Computed values

Experimentally, bulk MgGeO3 (Pbca) has an optical gap of 5.68 eV (polycrystal, 295 K, diffuse reflectance). Calculations on the (001) surface of clinopyroxene MgGeO3 (space group C2/c) (7.7 Å film) with PBE (remark: doubtful: the cells may differ in a second way, such as a distortion that only some of them made, so their differences needn't come from the stated change) yield a calculated band gap of 1.75 eV.
With PET-OMat-S (machine-learned potential), we obtain for orthorhombic Au1 Pt1 Sn8 (space group C222, orthorhombic) a volume of 25.7 Å³/atom.
Calculations on neutral Va_Ti in C15 TiCo2 (24-site supercell, μ_Co at the Co-rich limit) with PBE (remark: doubtful: it includes the strain energy of another functional's geometry) yield a formation energy of 1.85 eV.
Calculations on Fe_Mn (site 1 of 3) in monoclinic Mn5 O8 (space group C2/m, monoclinic) (1-in-10 replacement) with PBE (remark: doubtful: the moment doesn't fit the electron count, so bands are partly filled on this k-mesh) yield a net spin moment of the cell of 1.28 μB and a largest spin moment on one atom of 3.554 μB.
With r2SCAN, we obtain for trigonal Hg7 K1 Rb1 (space group P3m1, trigonal) a density of states within about 0.4 eV of the Fermi level of 0.332 states/eV per atom.
When bulk CdS (P63mc) is measured, the band gap is 2.42 eV (bulk). With HSE06@PBE, we obtain for the (11-20) surface of wurtzite CdS (space group P63mc) (10.5 Å film) a calculated smallest direct gap of 2.549 eV.
Calculations on S_P (site 4 of 5) in monoclinic As1 B6 P5 (space group Cm, monoclinic) (1-in-15 replacement) with TPSS (remark: doubtful: it includes the strain energy of another functional's geometry) yield a substitution energy of 1.77 eV.
Calculations on a free-standing 2D crystal of S4 Se2 Sn1 Ta1 Zr1 with LDA (remark: doubtful: it includes the strain energy of another functional's geometry) yield an energy of mixing from ZrTaSnS6 and ZrTaSnSe6 as such sheets of -1.465 meV/atom.
Calculations on the (11-20) surface of PbSnSSe (space group R3m) (6.3 Å film) with HSE06@PBE yield an electron affinity of 3.84 eV.
Calculations on neutral Va_Ag in cubic Ag1 Ta3 (space group Pm-3n, cubic) (32-site supercell) with PBEsol yield a density of states within about 0.4 eV of the Fermi level of 1.073 states/eV per atom.
With PBE+D3(BJ), we obtain for Sb_Se (next to 1 Mg and 3 Zn) in trigonal Mg3 Se5 Te1 Zn3 (space group P31m, trigonal) (doped with 20% antimony) a calculated gap between filled and empty levels of 0.000 eV.
With PBE, we obtain for Sn substituting for As (site 1 of 2) in Ga2AsSb (space group Pmm2) (1 in 6) a substitution energy of 1.09 eV.
With PBEsol, we obtain for hexagonal Mo1 P1 (11-20) (space group P-6m2, hexagonal) (t_film = 9.7 Å) (remark: doubtful: it includes the strain energy of another functional's geometry) a surface energy of 2.71 J/m2.
Calculations on delafossite AgAlO2 (11-20) (space group R-3m, rhombohedral) (t_film = 8.6 Å) with PBEsol yield an electron affinity of 3.72 eV.
Calculations on B_C (site 2 of 2) in trigonal C2 Ge1 Pb3 (space group P3m1, trigonal) (doped with 5.56% boron) with r2SCAN yield a density of states within about 0.4 eV of the Fermi level of 0.191 states/eV per atom.
With PBEsol, we obtain for monoclinic Au2 Cu1 Pt3 (space group C2/m, monoclinic) a volume of 15.0 Å³/atom.